Hg<sub>3</sub>SSe<sub>2</sub> (P3m1, trigonal) (+2% uniaxial strain along [0001]) was studied in DFT-PBEsol, where its E<sub>strained</sub> − E<sub>unstrained</sub> equals 2.106 meV per atom and its uniaxial stress (+ tensile, − compressive) equals 1.252 GPa. Cu<sub>5</sub>Sn (R32, rhombohedral) (+2.25% shear strain between [1-100] and [0001]) was studied in PET-MAD-S 1.6 (machine-learned potential), where its E<sub>strained</sub> − E<sub>unstrained</sub> equals 0.993 meV per atom and its τ equals 1.067 GPa. Mo3ReSe4Te4 (Pm) (+1% uniaxial strain along [010], other dimensions held) was studied in rev-vdW-DF2, where its electronic density of states near the Fermi level (within about 0.4 eV) equals 0.294 states/eV per atom, its E<sub>strained</sub> − E<sub>unstrained</sub> equals 1.030 meV per atom and its uniaxial stress (+ tensile, − compressive) equals 1.299 GPa. Within DFT-r2SCAN, ordered HfIrCoIn<sub>0.5</sub>Ga<sub>0.5</sub> (P-4m2, tetragonal) (+1% biaxial strain in the (001) plane) is found to have an electronic density of states near the Fermi level (within about 0.2 eV) of 0.583 states/eV per atom, an E<sub>strained</sub> − E<sub>unstrained</sub> of 3.182 meV per atom and an average in-plane stress (σ<sub>xx</sub> + σ<sub>yy</sub>)/2 (tensile > 0) of 3.461 GPa. Within DFT-PBEsol, CoCu5 (P2/m) is found to have an average Co-site bond length (12 nearest neighbors) of 2.503 Å. Sr<sub>2</sub>Bi<sub>2</sub>O<sub>2</sub>Se<sub>3</sub> (C2/m, monoclinic) (at 2 GPa) was studied in DFT-r2SCAN, where its volume equals 23.8 Å3/atom. In the lab, Sr2Bi2O2Se3 (P21/c) at ambient pressure shows a volume of 24.33 Å³/atom (295 K, diffraction). Li6UO6 (R-3m) (+3% uniaxial strain along [1-100]) was studied in DFT-HSE06, where its calculated bandgap equals 4.02 eV. Within GAM, ordered Ta<sub>0.25</sub>Nb<sub>0.75</sub>P<sub>2</sub> (P1, triclinic) (+3.6% biaxial strain in the (001) plane) (remark: doubtful: it relaxed to a cell whose proportions differ from the given one's by over 8%) is found to have an E<sub>strained</sub> − E<sub>unstrained</sub> of 22.85 meV per atom and an average in-plane stress (σ<sub>xx</sub> + σ<sub>yy</sub>)/2 (tensile > 0) of 6.759 GPa.